At the r2SCAN meta-GGA level, Zr3GaC (Cmcm) shows a density of states within about 0.2 eV of the Fermi level of 0.622 states/eV per atom. At the DFT (PBEsol) level, B2 TiAu shows a density of states within about 0.2 eV of the Fermi level of 1.420 states/eV per atom, a mean Fermi velocity of 2.738 10⁵ m/s, a spin polarisation near the Fermi level of 25.19 % and a largest spin moment on one atom of 0.513 μB. In experiments on TiAu (Pmma), the ordered moment is 0.15 μB (for Ti, at 2 K, by neutron diffraction, on a polycrystal). At the DFT-LDA level, trigonal TiSTe (P3m1) shows a density of states within about 0.2 eV of the Fermi level of 0.461 states/eV per atom. According to DFT (PBEsol), tetragonal SrNiPb3 (I4mm) has a density of states within about 0.2 eV of the Fermi level of 0.403 states/eV per atom.